Rb2ZnMgF6 (space group Fm-3m, #225) | vdW-DF3-opt1 | E_f -3.06 eV per atom
InBP2 (space group R3m, #160), [1-100] axis strained uniaxially by +1.2% | r2SCAN | length of lattice vector c 18.79 Å | mass per unit volume 4.229 g/cm3 | mean nearest-neighbor separation 2.128 Å | minimum first-shell distance around P 1.938 Å | longest P–X distance (X = first-shell neighbor) 2.244 Å | mean transverse strain ε_trans -0.280 %
In4S2Te3Se (space group P1, #1), (010) biaxial strain, ε = +2% | PBEsol | strain energy per atom 2.615 meV/atom | half-trace of the in-plane stress tensor (compression negative) 0.644 GPa
SnPb2SiO8 (space group Immm) | PBEsol | wavenumber of the lowest-lying optical phonon at the Brillouin zone centre (negative if imaginary) 46.79 cm⁻¹
Al3Ga2ZnMg3 (space group P-62m, #189) | PBEsol | bulk resistivity at room temperature 11.1 μΩ·cm
AlNi7 (space group I4/mmm, #139) | HSE06 (remark: doubtful) | V/N 11.0 Å3/atom
In5P4Sb (space group Imm2, #44), (100) biaxial strain, ε = -3.6% | HSE06 | theoretical band gap 1.05 eV
NiIr2 (space group P-3m1, #164), [11-20] axis strained uniaxially by +2% | r2SCAN | V/N 13.3 Å3/atom
Ga2AlInTeSe3 (space group Cm, #8), (100) biaxial strain, ε = +0.8% | PET-MAD-S 1.6+D3(BJ) (machine-learned potential) | V/N 27.7 Å3/atom
B20 manganese silicide, (001) biaxial strain, ε = +1.5% | r2SCAN | wavenumber of the lowest-lying optical phonon at the Brillouin zone centre (negative if imaginary) 184.5 cm⁻¹
TaW3N4 (space group Amm2) | PBEsol | B_0 393 GPa
Nb4N5 (space group I4/m, #87), [100] axis strained uniaxially by +1.5% | r2SCAN | length of lattice vector c 4.266 Å | mass per unit volume 7.171 g/cm3 | mean nearest-neighbor separation 2.111 Å | minimum first-shell distance around N 2.079 Å | longest N–X distance (X = first-shell neighbor) 2.252 Å | mean transverse strain ε_trans -0.272 %; vs observed: unstrained Nb4N5 (I4/m): a = 6.853, c = 4.27 Å (powder)